Calculated properties

monoclinic CaCd<sub>2</sub>S<sub>3</sub> (C2/m)
functional: DFT (PBEsol)
bulk modulus: 75 GPa

triclinic C<sub>24</sub>H<sub>15</sub>F<sub>6</sub>O<sub>8</sub>PS<sub>8</sub> (P-1)
functional: r²SCAN+rVV10
formation energy per atom: -0.52 eV per atom

monoclinic C<sub>10</sub>H<sub>8</sub>N<sub>6</sub> (P2<sub>1</sub>), pressurized to 1.5 GPa
functional: DFT-LDA
average volume per atom: 8.8 Å^3/atom
observed: C10H8N6 (P21) at ambient pressure: volume 9.85 Å³/atom (296 K, diffraction)

cubic LAO (Pm-3m), biaxial ε<sub>∥</sub> = -2%, (001) plane
functional: DFT-LDA
average volume per atom: 10.2 Å^3/atom
observed: unstrained LaAlO3 (Pm-3m): volume 11.11 Å³/atom (diffraction)

orthorhombic PbHg<sub>2</sub>SnS<sub>4</sub> (Pmmm)
functional: HSE06 hybrid DFT
density of electronic states g(E) within roughly 0.2 eV on either side of the Fermi level: 0.146 states/eV per atom

orthorhombic Ti<sub>2</sub>NbRu<sub>3</sub> (Amm2)
functional: PET-OMat-S (machine-learned potential)
average volume per atom: 15.4 Å^3/atom

CsCl-type cobalt monosilicide, uniaxially strained by +1% along [111]
functional: DFT (PBEsol)
density of electronic states g(E) within roughly 0.2 eV on either side of the Fermi level: 0.901 states/eV per atom
average electron speed at the Fermi level: 2.450 10⁵ m/s
spin polarization ratio near the Fermi energy: -54.49 %
maximum site-projected spin moment: 0.475 μB
strain-induced change in total energy: 0.654 meV/atom
uniaxial tensile stress (negative in compression): 2.035 GPa

cubic TiIrCuIn (F-43m)
functional: r2SCAN meta-GGA
theoretical density: 11.18 g/cm^3
mean NN distance: 2.723 Å
unit cell dimension a: 6.289 Å
average distance from the Ti site to its 8 nearest neighbors: 2.723 Å

cubic Nb<sub>15</sub>Sn (Pm-3m)
functional: r2SCAN meta-GGA
average volume per atom: 18.2 Å^3/atom

rhombohedral Pb<sub>7</sub>SSe<sub>4</sub>Te<sub>2</sub> (R-3m), uniaxially strained by +1.6% along [11-20]
functional: HSE06 hybrid DFT
theoretical E<sub>gap</sub>: 0.84 eV

tetragonal NiAu<sub>3</sub> (I4/mmm)
functional: revTPSS
remark: doubtful: the average over energy may be far from the value at the Fermi level itself, and can even change the other way
density of electronic states g(E) within roughly 0.2 eV on either side of the Fermi level: 0.611 states/eV per atom

orthorhombic CaCe<sub>3</sub>Se<sub>4</sub> (Cmmm)
functional: WC
magnetic moment per atom: 0.36 μB per atom

ZrV2C (Cmcm), -2.4% biaxial strain in the (010) plane
functional: PET-OMat-S (machine-learned potential)
strain-induced change in total energy: 17.31 meV/atom
average in-plane stress (σ<sub>xx</sub> + σ<sub>yy</sub>)/2 (tensile > 0): -9.060 GPa

tetragonal Li<sub>3</sub>SbSe<sub>4</sub> (I4/mmm)
functional: DFT-LDA
remark: doubtful: it includes the strain energy of another functional's geometry
formation energy per atom: -0.67 eV per atom

In3Al2As3Sb2 (Imm2)
functional: WC
remark: doubtful: it includes the strain energy of another functional's geometry
formation energy per atom: -0.20 eV per atom

AlSn2TaO6 (Fm-3m)
functional: HSE06 hybrid DFT
theoretical smallest direct gap: 2.782 eV
median optical transition energy: 6.335 eV

rhombohedral ZrNb<sub>3</sub>Mo<sub>3</sub>Al (R3)
functional: HSE06 hybrid DFT
remark: doubtful: the average over energy may be far from the value at the Fermi level itself, and can even change the other way
density of electronic states g(E) within roughly 0.2 eV on either side of the Fermi level: 0.301 states/eV per atom

tetragonal LaCoPb (P4/nmm)
functional: DFT (PBEsol)
remark: doubtful
magnetocrystalline anisotropy energy (MAE, easy axis positive): -0.160 meV/atom
K<sub>MCA</sub> (> 0 for an easy axis): -1.068 MJ/m³

hexagonal europia
functional: r2SCAN meta-GGA
average volume per atom: 14.4 Å^3/atom
observed: Eu2O3 (Ia-3): volume 16.05 Å³/atom (diffraction)

tetragonal Sr<sub>4</sub>Cr<sub>2</sub>C (I4<sub>1</sub>/amd)
functional: DFT (PBEsol)
remark: not the ground state
density of electronic states g(E) within roughly 0.4 eV on either side of the Fermi level: 0.893 states/eV per atom
spin polarization ratio near the Fermi energy: 2.34 %
maximum site-projected spin moment: 4.069 μB

orthorhombic Co<sub>2</sub>Cu<sub>3</sub>Al<sub>4</sub> (Pmmm)
functional: DFT (PBEsol)
magnetic moment per atom: 0.29 μB per atom

tetragonal Au<sub>4</sub>Sn (I4/m)
functional: HISS+SOC
average volume per atom: 18.2 Å^3/atom

GeH3BCl5PSi (P21/m), at 1 GPa
functional: rVV10
average volume per atom: 21.3 Å^3/atom

orthorhombic selenium trioxide (SeO<sub>3</sub>) (Cmcm), pressurized to 4 GPa
functional: HSE06+BSE
binding energy E<sub>bind</sub> of the lowest momentum-direct exciton: 1.970 eV
optical gap (lowest bright exciton): 2.940 eV